Computed values

When Ir2Co5Ni in C2/m is calculated with MACE-MPA-0 (machine-learned potential), the E_f is 0.04 eV per atom.

We ran r2SCAN+D3(BJ) on Ba2TiSiO6 in Fm-3m and found that its bulk elastic modulus is 199 GPa.

We ran GFN1-xTB (tight binding) on ordered AlP0.5As0.5 in R3m (+1.2% (0001) biaxial strain) and found that its elastic strain energy is 2.719 meV atom⁻¹ and its mean in-plane stress σ∥ (positive = tensile) is 1.654 GPa.

In experiments on Ni3Fe (Pm-3m), the volume is 11.14 Å³/atom (diffraction). We ran PBE on Ni3Fe in Fm-3m and found that its cell volume per atom is 11.2 Å³ per atom.